Simulation summary

Compound	Symmetry	Case	measured	Theory	Remark	Result
4H diamond (C)	P63/mmc	-	C (Fd-3m): volume 5.67 Å³/atom (323 K, diffraction)	LDA	-	volume 6 Å³/atom
cotunnite SrF2	-	+3.6% shear deformation between [001] and [010]	-	PBE0@PBE	-	calculated smallest direct gap 9.884 eV
RbAlO2	Fd-3m	-	-	LDA	doubtful	hole mass (harmonic mean over directions) 1.410 m_e
H4MnO2Cl2	C2/m	-	volume 13.22 Å³/atom (diffraction)	SevenNet-l3i5 (machine-learned potential)	not the ground state	volume 14 Å³/atom
niobium vanadium nitride (Nb4VN5)	I4/mmm	-	-	MACE-MPA-0 (machine-learned potential)	without LO-TO splitting	top optical phonon 499 cm-1
rock-salt SrSe	-	-	a = 6.246 Å (rock salt), density 4.54 g/cm³	GGA-PBEsol	-	lattice constant a 6.195 Å; density 4.653 g/cm³; mean distance to the nearest neighbour 3.098 Å; shortest distance from Sr to its first shell of neighbours 3.098 Å; longest distance from Sr to its first shell of neighbours 3.098 Å
Ruddlesden-Popper Sr2SnO4	I4/mmm	-2% biaxial strain in the (001) plane	-	GLLB-SC	-	hole mass (harmonic mean over directions) 1.975 m_e
Li3As	P6/mmm	-	-	HSE06@PBE	-	calculated smallest direct gap 1.811 eV
Fe-Co-Pd compound Fe2CoPd	P4/mmm	-	-	GGA-PBEsol	without LO-TO splitting	top optical phonon 282 cm-1
Li4AgCl5	R-3m	+2% uniaxial strain along [11-20]	-	LDA	-	mean electron mass 0.62 m_e
In4B2NSb5	P3m1	-	-	MACE-MPA-0 (machine-learned potential)	-	energy of formation 0.2 eV/atom
MoCoSi4	P4/mmm	-	-	SevenNet-l3i5 (machine-learned potential)	-	energy of formation -0.4 eV/atom
copper zinc zirconium sulfide (Cu2ZnZrS4)	I-4	-	-	revPBE	-	volume 21 Å³/atom
Fe3Co	Pm-3m	-	-	GGA-PBE	-	volume 12 Å³/atom
ordered Ge0.75Si1.25C	Pm	+1.2% (100) biaxial strain	-	r²SCAN	doubtful	energy relative to the unstrained cell 2.599 meV/atom
ordered AlP0.5As0.5	P-4m2	-	-	GFN1-xTB (tight binding)	-	volume 21 Å³/atom
calcium magnesium sulfide (CaMgS2)	R-3m	-	-	MACE-MPA-0 (machine-learned potential)	-	lowest optical phonon at the zone centre (negative if imaginary) 162.2 cm⁻¹
rock-salt ScN	Fm-3m	-	Debye temperature 721 K	WC	-	Poisson's ratio (Hill average) 0.190; longitudinal speed of sound in a polycrystal 9.977 km/s; transverse speed of sound in a polycrystal 6.170 km/s; elastic Debye temperature 906.2 K
ordered Sn0.2Si0.8	Cm	-1.2% (001) biaxial strain	-	GGA-PBEsol	-	lattice constant a 6.827 Å; lattice constant b 3.951 Å; lattice constant c 16.63 Å; density 3.453 g/cm³; mean distance to the nearest neighbour 2.385 Å; shortest distance from Sn to its first shell of neighbours 2.502 Å
MnCo4Ni3	P-4m2	+2% uniaxial strain along [001]	-	MEAM (force field)	-	energy relative to the unstrained cell 2.149 meV/atom; uniaxial stress, positive in tension 3.107 GPa
ordered Ta0.5Nb0.5W	P2/m	ε_[100] = -2%, uniaxial	-	GGA-PBEsol	-	density of states within about 0.2 eV of the Fermi level 0.668 states/eV per atom; energy relative to the unstrained cell 4.591 meV/atom; uniaxial stress, positive in tension -4.642 GPa
rock-salt InP	Fm-3m	-	InP (F-43m): volume 25.27 Å³/atom (diffraction)	RPBE	-	volume 22 Å³/atom
ZrOHCl	Pmm2	-	-	MS2	-	volume 14 Å³/atom
GeSi5	Amm2	-	-	r²SCAN	-	energy of formation 0.0 eV/atom